[DFT (PBEsol)] U2Hf in P6/mmm: a-axis length = 4.857 angstrom, length of lattice vector c = 2.875 angstrom, density = 18.50 g/cm^3, avg. NN distance r_NN = 2.828 angstrom
[DFT (r2SCAN)] monoclinic TiSnPt2S8 in C2/m, #12: a-axis length = 11.85 angstrom, length of lattice vector b = 7.137 angstrom, length of lattice vector c = 7.172 angstrom, density = 5.341 g/cm^3, avg. NN distance r_NN = 2.417 angstrom, conventional unit cell angle β = 123.5 °
[DFT (r2SCAN)] rhombohedral TiVMo2O6 in R3, #146, uniaxial strain ∥ [0001]: -1%: a-axis length = 4.923 angstrom, length of lattice vector c = 15.00 angstrom, density = 6.121 g/cm^3, avg. NN distance r_NN = 1.998 angstrom, shortest Ti–neighbor distance in the first coordination shell = 1.963 angstrom, longest Ti bond length in the first coordination shell = 2.109 angstrom
[DFT (r2SCAN)] Ba2SnIn in Cm, -3% uniaxial strain along [100]: a-axis length = 8.101 angstrom, length of lattice vector b = 4.871 angstrom, length of lattice vector c = 9.804 angstrom, density = 4.536 g/cm^3, avg. NN distance r_NN = 3.162 angstrom, shortest In–neighbor distance in the first coordination shell = 2.894 angstrom
[rVV10] triclinic C20H12N4NiS8 in P-1, #2, P = 4 GPa: a-axis length = 5.504 angstrom, length of lattice vector b = 7.075 angstrom, length of lattice vector c = 12.78 angstrom, density = 2.169 g/cm^3, avg. NN distance r_NN = 1.305 angstrom, shortest C–neighbor distance in the first coordination shell = 1.089 angstrom
[DFT (r2SCAN)] trigonal ScGaAl2O6 in P-3m1, #164, uniaxial strain ∥ [0001]: -3%: a-axis length = 3.167 angstrom, length of lattice vector c = 11.31 angstrom, density = 4.474 g/cm^3, avg. NN distance r_NN = 1.887 angstrom, shortest O–neighbor distance in the first coordination shell = 1.828 angstrom, longest O bond length in the first coordination shell = 2.092 angstrom
[r2SCAN+rVV10] monoclinic MnPtO4 in C2/m, #12: a-axis length = 9.961 angstrom, length of lattice vector b = 2.990 angstrom, length of lattice vector c = 5.190 angstrom, density = 7.900 g/cm^3, avg. NN distance r_NN = 1.935 angstrom, conventional unit cell angle β = 121.3 °
[DFT (r2SCAN)] cubic CaZn7O12 in Im-3, #204: a-axis length = 7.432 angstrom, density = 5.580 g/cm^3, avg. NN distance r_NN = 1.955 angstrom, shortest Zn–neighbor distance in the first coordination shell = 1.897 angstrom, longest Zn bond length in the first coordination shell = 1.999 angstrom
[r2SCAN+D3(BJ)] triclinic Sb6SeS5 in P1, #1, P = 0.5 GPa: a-axis length = 5.562 angstrom, length of lattice vector b = 7.460 angstrom, length of lattice vector c = 8.597 angstrom, density = 5.035 g/cm^3, avg. NN distance r_NN = 2.532 angstrom, shortest Se–neighbor distance in the first coordination shell = 2.650 angstrom
[hybrid DFT (HSE06)] Rb4HfSe4 in I-42m, +2.25% biaxial strain in the (001) plane: a-axis length = 8.296 angstrom, density = 2.926 g/cm^3, avg. NN distance r_NN = 2.898 angstrom, shortest Hf–neighbor distance in the first coordination shell = 2.522 angstrom, longest Hf bond length in the first coordination shell = 2.522 angstrom
[DFT (PBEsol)] fergusonite GdNbO4, (001) in-plane biaxial strain of +1%: a-axis length = 7.123 angstrom, length of lattice vector b = 11.14 angstrom, length of lattice vector c = 5.093 angstrom, density = 6.920 g/cm^3, avg. NN distance r_NN = 1.956 angstrom, shortest O–neighbor distance in the first coordination shell = 1.855 angstrom; vs experiment: GdNbO4 (C2/c): b = 11.09 Å (diffraction, on the paper's own axes)
[DFT (r2SCAN)] orthorhombic Cu2ZnGeSTe3 in Amm2, #38, P = 1.5 GPa: a-axis length = 8.306 angstrom, length of lattice vector b = 8.195 angstrom, length of lattice vector c = 11.45 angstrom, density = 5.796 g/cm^3, avg. NN distance r_NN = 2.386 angstrom, shortest S–neighbor distance in the first coordination shell = 2.240 angstrom
[r2SCAN+D3(BJ)] monoclinic Bi8SeS5Te6 in Pm, #6: a-axis length = 7.281 angstrom, length of lattice vector b = 4.203 angstrom, length of lattice vector c = 20.11 angstrom, density = 7.277 g/cm^3, avg. NN distance r_NN = 2.955 angstrom, conventional unit cell angle β = 96.98 °
[DFT (r2SCAN)] monoclinic SnGe5Se5Te in P2/m, #10, P = 2 GPa: a-axis length = 6.965 angstrom, length of lattice vector b = 4.025 angstrom, length of lattice vector c = 9.849 angstrom, density = 6.041 g/cm^3, avg. NN distance r_NN = 2.798 angstrom, shortest Te–neighbor distance in the first coordination shell = 2.879 angstrom
[hybrid DFT (HSE06)] tetragonal BaLaSe2F in P4/nmm, #129: a-axis length = 4.344 angstrom, length of lattice vector c = 15.10 angstrom, density = 5.280 g/cm^3, avg. NN distance r_NN = 2.768 angstrom
[DFT (PBEsol)] tetragonal CaCrRh2 in P4/mmm, #123: a-axis length = 2.962 angstrom, length of lattice vector c = 7.225 angstrom, density = 7.804 g/cm^3, avg. NN distance r_NN = 2.647 angstrom, shortest Cr–neighbor distance in the first coordination shell = 2.542 angstrom, longest Cr bond length in the first coordination shell = 2.542 angstrom
[rVV10] triclinic C12H10P2Te2 in P1, #1: a-axis length = 4.490 angstrom, length of lattice vector b = 9.210 angstrom, length of lattice vector c = 9.592 angstrom, density = 2.288 g/cm^3, avg. NN distance r_NN = 1.308 angstrom, shortest Te–neighbor distance in the first coordination shell = 2.140 angstrom
[hybrid DFT (HSE06)] tetragonal HfSi5N8 in I-4, #82, (001) in-plane biaxial strain of +1%: a-axis length = 6.714 angstrom, length of lattice vector c = 6.487 angstrom, density = 4.894 g/cm^3, avg. NN distance r_NN = 1.755 angstrom, shortest N–neighbor distance in the first coordination shell = 1.705 angstrom, longest N bond length in the first coordination shell = 1.816 angstrom
[DFT (PBEsol)] rhombohedral CrTi2HfN4 in R3m, #160: a-axis length = 3.043 angstrom, length of lattice vector c = 28.75 angstrom, density = 8.259 g/cm^3, avg. NN distance r_NN = 2.109 angstrom, shortest Ti–neighbor distance in the first coordination shell = 2.117 angstrom, longest Ti bond length in the first coordination shell = 2.139 angstrom
[hybrid DFT (HSE06)] Mg2HfZrN4 in P2/m: a-axis length = 5.435 angstrom, length of lattice vector b = 3.193 angstrom, length of lattice vector c = 5.530 angstrom, density = 6.886 g/cm^3, avg. NN distance r_NN = 2.221 angstrom, conventional unit cell angle β = 109.8 °
[DFT (PBEsol)] tetragonal MoFe2Pt in I-4m2, #119 (remark: doubtful): a-axis length = 3.689 angstrom, length of lattice vector c = 7.566 angstrom, density = 12.99 g/cm^3, avg. NN distance r_NN = 2.609 angstrom
[DFT (r2SCAN)] trigonal Hf3B2N in P-3m1, #164, uniaxial strain ∥ [0001]: -2.4%: a-axis length = 3.333 angstrom, length of lattice vector c = 8.078 angstrom, density = 12.20 g/cm^3, avg. NN distance r_NN = 2.337 angstrom, shortest B–neighbor distance in the first coordination shell = 2.362 angstrom, longest B bond length in the first coordination shell = 2.372 angstrom
[DFT (r2SCAN)] tetragonal VGe2 in I4/mmm, #139: a-axis length = 3.259 angstrom, length of lattice vector c = 8.179 angstrom, density = 7.502 g/cm^3, avg. NN distance r_NN = 2.638 angstrom
[DFT (r2SCAN)] BaSrCdLaTe4 in P2/m: a-axis length = 8.051 angstrom, length of lattice vector b = 4.651 angstrom, length of lattice vector c = 8.252 angstrom, density = 5.622 g/cm^3, avg. NN distance r_NN = 3.242 angstrom